Simulation summary

Calculations on Fe2CoNiGe8 (space group Immm) (+1.6% biaxial strain in the (010) plane) with LDA yield a DOS within ~0.4 eV of EF of 0.431 states/eV per atom, a spin polarisation in the vicinity of the Fermi level of 14.39 % and a largest single-site spin moment (m_max) of 0.567 μB.
Calculations on Pd5Ag2Cu2Sn3 (space group Imm2) (+2.4% strain along [001], no Poisson relaxation) with HISS yield a DOS within ~0.4 eV of EF of 0.274 states/eV per atom.
Calculations on TiAg6Al6 (space group Immm) (in the unit cell of TiCu6Al6) with PBEsol yield a DOS within ~0.4 eV of EF of 0.349 states/eV per atom.
With LDA, we obtain for Sn3Pt2Se10 (space group P-3m1) (+2% biaxial strain parallel to (0001)) a DOS within ~0.4 eV of EF of 0.172 states/eV per atom.
With HSE06, we obtain for Ti3Rh6Fe2Ir (space group C2/m) (remark: doubtful: the cell isn't fully relaxed) a DOS within ~0.4 eV of EF of 0.353 states/eV per atom, a spin polarisation in the vicinity of the Fermi level of -9.83 % and a largest single-site spin moment (m_max) of 3.682 μB.
With r2SCAN, we obtain for FePd5Sb (space group P4/mmm) a DOS within ~0.4 eV of EF of 0.392 states/eV per atom and a largest single-site spin moment (m_max) of 3.576 μB.
With r2SCAN+SOC, we obtain for TaNb2Mo3 (space group I4/mmm) (I4/mmm atomic arrangement with 56% mixed pairs) a DOS within ~0.4 eV of EF of 0.694 states/eV per atom.
Calculations on SnHg3S4 (space group Amm2) with r2SCAN yield a DOS within ~0.4 eV of EF of 0.185 states/eV per atom.
With BEEF-vdW, we obtain for C10H8Br2F2Sb2Pd (space group P-1) a DOS within ~0.4 eV of EF of 0.169 states/eV per atom.
Calculations on TaNb2MoW12 (space group Fmmm) (12 GPa) with HSE06 yield a DOS within ~0.4 eV of EF of 0.325 states/eV per atom.
With PBEsol, we obtain for Co2Pt2Ni3Al7 (space group P4/mmm) a DOS within ~0.4 eV of EF of 0.455 states/eV per atom.
Calculations on Ta3O8 (space group Pmma) (-0.75% uniaxial strain along [010]) with PBEsol yield a DOS within ~0.4 eV of EF of 0.422 states/eV per atom, an energy relative to the unstrained structure of 1.288 meV per atom and a uniaxial stress (tension positive) of -4.203 GPa.
Calculations on Pb2Sn2MgCdTe6 (space group C2) with revTPSS yield a DOS within ~0.4 eV of EF of 0.123 states/eV per atom.
With HSE06, we obtain for CdMnGe (space group P4/nmm) a DOS within ~0.4 eV of EF of 0.244 states/eV per atom and a largest single-site spin moment (m_max) of 4.308 μB.
With PBEsol, we obtain for YNiS3 (space group Pnma) a DOS within ~0.4 eV of EF of 0.454 states/eV per atom.
Calculations on 4H-NbSe2 (space group P-6m2) with SCAN+rVV10 yield a DOS within ~0.4 eV of EF of 0.707 states/eV per atom.
With PBEsol, we obtain for ordered V3Te0.5Se0.5 (space group P3) a DOS within ~0.4 eV of EF of 0.632 states/eV per atom.
Calculations on PuIn (space group P4/mmm) with PBEsol yield a DOS within ~0.4 eV of EF of 2.348 states/eV per atom, a spin polarisation in the vicinity of the Fermi level of 78.19 % and a largest single-site spin moment (m_max) of 5.183 μB.
With r2SCAN-L, we obtain for TiMo2S8 (space group C2/m) (on the lattice of ZrMo2S8) a DOS within ~0.4 eV of EF of 0.292 states/eV per atom.
With r2SCAN+rVV10, we obtain for Nb3WTe2S2Se4 (space group Pm) a DOS within ~0.4 eV of EF of 0.593 states/eV per atom.
Calculations on TiCr2AlC2 (space group P63/mmc) with PBEsol yield a DOS within ~0.4 eV of EF of 0.684 states/eV per atom, a spin polarisation in the vicinity of the Fermi level of 13.12 %, a Hill shear modulus of 140.5 GPa, a Young's modulus E in the Hill approximation of 336.2 GPa, a stiffness matrix element C11 of 355.6 GPa and a stiffness matrix element C12 of 50.80 GPa. Experimentally, it has a shear modulus of 133 GPa (ceramic) and a Young's modulus of 315 GPa (ceramic).
With HLE17, we obtain for W2Re3S6Se4 (space group Cm) (8 GPa) a DOS within ~0.4 eV of EF of 0.347 states/eV per atom.
Calculations on WTi3S7Te (space group Pm) with HSE06 yield a DOS within ~0.4 eV of EF of 0.246 states/eV per atom.
Calculations on VAu4 (space group C2/m) with WC yield a DOS within ~0.4 eV of EF of 0.756 states/eV per atom and a largest single-site spin moment (m_max) of 1.963 μB. In experiments on VAu4 (I4/m), the ordered moment is 1 μB (for V, pulsed-field magnetization).
With HISS, we obtain for HfZr2Ru4Ge2Si2 (space group Immm) a DOS within ~0.4 eV of EF of 0.361 states/eV per atom.
With r2SCAN, we obtain for MoIr (space group Pnma) a DOS within ~0.4 eV of EF of 0.753 states/eV per atom.
With optB88-vdW, we obtain for Zr4Ni5Au3Sn4 (space group P-43m) (remark: doubtful) a DOS within ~0.4 eV of EF of 0.391 states/eV per atom.
Calculations on InBi (space group P2/m) (P2/m atomic arrangement with 50% mixed pairs) with HSE06 yield a DOS within ~0.4 eV of EF of 0.393 states/eV per atom.
Calculations on Mn3Fe3PdNi (space group Cmcm) (4.5 GPa) with PBEsol yield a DOS within ~0.4 eV of EF of 1.152 states/eV per atom, a spin polarisation in the vicinity of the Fermi level of 14.99 % and a largest single-site spin moment (m_max) of 2.859 μB.
With r2SCAN+D3(BJ)-ATM, we obtain for Ca5Ir3S12 (space group P-62m) a DOS within ~0.4 eV of EF of 0.619 states/eV per atom.
With HISS, we obtain for Fe2Pd3Pt3 (space group Fmmm) a DOS within ~0.4 eV of EF of 0.432 states/eV per atom, a spin polarisation in the vicinity of the Fermi level of -17.99 % and a largest single-site spin moment (m_max) of 4.018 μB.
With TM, we obtain for Ti6W5Al (space group Immm) a DOS within ~0.4 eV of EF of 1.132 states/eV per atom.